Simulation summary

GaYN2 (space group P3m1, trigonal), cell parameters taken from InGaN2 by PBEsol => orientationally averaged effective hole mass (harmonic average) 1.425 m0
Sn5C (space group P3m1, trigonal) by LDA => volume 27 A^3/atom
GeSi2O6 (space group C2, monoclinic), (100) biaxial strain, ε = +1.6% by GLLB-SC => conduction-band effective mass 0.58 m0
cubic perovskite MoBaO3 (space group Pm-3m, cubic), at 6 GPa by PBEsol => lowest zone-centre optic mode frequency (negative when imaginary) 147.9 1/cm
TiSiO4 (space group Cmmm, orthorhombic), cell parameters taken from GeSiO4 by SevenNet-l3i5 (machine-learned potential) => bulk modulus 307 GPa
In3P2As (space group P3m1, trigonal), (0001) biaxial strain, ε = +1.5% by HSE06@PBE => theoretical minimum direct energy gap 0.880 eV
half-Heusler BiNiSc by PBEsol => theoretical minimum direct energy gap 1.038 eV
NiPtFe2 (space group Cmmm, orthorhombic), (010) biaxial strain, ε = -2% by MACE-MPA-0 (machine-learned potential) => E_strained − E_unstrained 7.563 meV/atom, ⟨σ∥⟩ (tension positive) -4.982 GPa
TiSi2O6 (space group C2, monoclinic), +1% uniaxial deformation along [010] by r2SCAN (remark: doubtful) => conduction-band effective mass 5.94 m0
SiGeO4 (space group Cmmm), +1.5% uniaxial strain along [001] by PBE (remark: without LO-TO splitting) => top zone-centre optical mode 842 1/cm
Al2GaP3 (space group I-4m2, tetragonal) by PBEsol => bulk modulus 86 GPa
Cu6YLu (space group R-3m, rhombohedral) by MACE-MPA-0 (machine-learned potential) => lowest zone-centre optic mode frequency (negative when imaginary) 57.70 1/cm
fcc Sn by TPSS => density of states N(E) averaged over approximately EF ± 0.2 eV 0.541 states/eV per atom, average Fermi velocity 14.65 10⁵ m/s, ΔE (vs. P63/mmc phase) -67.48 meV/atom
B11 AgZr (space group P4/nmm, tetragonal) by LDA => lowest zone-centre optic mode frequency (negative when imaginary) 132.2 1/cm
NbZrN2 (space group P3m1, trigonal) by optB86b-vdW (remark: doubtful: it includes the strain energy of another functional's geometry) => enthalpy of formation -1.6 eV/atom
Ge2Si9C (space group P3m1) by GFN1-xTB (tight binding) => bulk modulus 98 GPa
Sn3Zr3N8 (space group Imm2, orthorhombic) by HSE03 => theoretical minimum direct energy gap 1.770 eV
Al2AgKF8 (space group Cmmm, orthorhombic) by PBEsol => mass density 3.874 g/cm3, nearest-neighbor distance averaged over all atoms 1.963 Å, lattice parameter a 7.025 Å, b-axis length 7.028 Å, lattice parameter c 6.127 Å, ⟨dNN⟩ (Ag site, 8-fold coordination) 2.792 Å
MnCoNi (space group P3m1) by PET-OMat-S (machine-learned potential) (remark: without LO-TO splitting) => top zone-centre optical mode 277 1/cm
Al2Ga3P5 (space group I-4m2, tetragonal) by GFN1-xTB (tight binding) => volume 22 A^3/atom
WMo3O12 (space group Pm), +1.5% uniaxial strain along [100], other dimensions held by vdW-DF-cx => conduction-band effective mass 1.10 m0
Pb2SSe (space group R-3m, rhombohedral), at 2 GPa by PBEsol => lattice parameter a 4.196 Å, lattice parameter c 20.54 Å, mass density 8.359 g/cm3, nearest-neighbor distance averaged over all atoms 2.947 Å, shortest Se nearest-neighbour distance 3.006 Å, maximum first-shell bond length around selenium 3.006 Å
orthorhombic CuTe by PBE+D3(BJ) => volume 21 A^3/atom; vs measured: volume = 22.45 Å³/atom (diffraction)
Na2Fe2O3F2 (space group C2/m) by r2SCAN => net magnetization 0.0 Bohr magnetons per atom
ZnTlY3P4 (space group P-43m, cubic), at 2 GPa by PBE => theoretical minimum direct energy gap 1.768 eV
WPt3 (space group I4/mmm), -1.5% biaxial strain in the (001) plane by r2SCAN => density of states N(E) averaged over approximately EF ± 0.2 eV 0.575 states/eV per atom, average Fermi velocity 5.155 10⁵ m/s, E_strained − E_unstrained 8.122 meV/atom, ⟨σ∥⟩ (tension positive) -6.177 GPa
B3AsSb2 (space group I-4m2, tetragonal) by AM05 => volume 17 A^3/atom
ThB2C (space group R-3m, rhombohedral) by r2SCAN => lattice parameter a 6.700 Å, lattice parameter c 11.49 Å, mass density 8.890 g/cm3, nearest-neighbor distance averaged over all atoms 1.780 Å; vs measured: a = 6.7 Å
In4Al2P3As3 (space group Cm) by PET-OMat-S (machine-learned potential) => enthalpy of formation -0.3 eV/atom
WZrN2 (space group P-6m2, hexagonal) by BLYP+SOC => density of states N(E) averaged over approximately EF ± 0.2 eV 0.169 states/eV per atom, average Fermi velocity 2.486 10⁵ m/s
SnPdAg2 (space group P3m1, trigonal) by r2SCAN => volume 19 A^3/atom
LaSO (space group Cmce, orthorhombic), -1.5% uniaxial deformation along [100] by r2SCAN0 => theoretical band-gap energy 3.5 eV; vs measured: LaSO (Cmce): optical gap = 2.56 eV (the onset of absorption within the sulphur pairs, at an unstated temperature, by diffuse reflectance, on a powder)